crystal & symmetry & system & functional & V/N [Å3/atom] & observed \\
\hline
Sn4Ge9Pb3 & P3m1 & - & PBEsol & 28.8 & - \\
Ti₃Co₃Ge₂Si & P6̄2m, No. 189 & (0001) plane strained biaxially by -3% & MACE-MPA-0 (machine-learned potential) & 13.2 & - \\
PdAuSn₈ intermetallic & C222, No. 21 & - & LDA & 23.6 & - \\
B20 CoSi & P2₁3, No. 198 & (001) plane strained biaxially by -3% & WC & 10.2 & - \\
indium gallium phosphide In₃GaP₄ & R3m, No. 160 & - & GFN1-xTB (tight binding) & 25.3 & - \\
normal spinel Mg₂TiO₄ & - & under 2.5 GPa pressure & PBE & 10.6 & - \\
CrSSe & P3m1, No. 156 & (0001) plane strained biaxially by +1% & rev-vdW-DF2 & 18.4 & - \\
cubic SnTiO3 & Pm-3m & - & PBE & 12.3 & - \\
Li2ScTaTe4 & P2/m & - & PET-OMAD-S (machine-learned potential) & 23.1 & - \\
yttrium indium nitride YIn₅N₆ & P2/m, No. 10 & - & PET-OMAD-S (machine-learned potential) & 12.9 & - \\
tantalum oxide Ta₂O₅ & Pmm2, No. 25 & -3.6% uniaxial strain parallel to [010] & PBEsol & 12.1 & unstrained Ta2O5 (Pmmm): volume 12.73 Å³/atom (diffraction) \\
manganese iron aluminum oxide MnFeAlO₄ & Pnma, No. 62 & - & PBE+U & 11.2 & - \\
SnGe₃Se₄ & Pm, No. 6 & -2.4% uniaxial strain parallel to [010] & rev-vdW-DF2 & 24.4 & - \\
MnB₃C & P2₁/c, No. 14 & - & PBE & 7.2 & - \\
GaB₄P₅ & Cm, No. 8 & - & GFN1-xTB (tight binding) & 13.8 & - \\
FeSi-type CoGe & - & under 4 GPa pressure & PET-MAD-S 1.6 (machine-learned potential) & 11.6 & - \\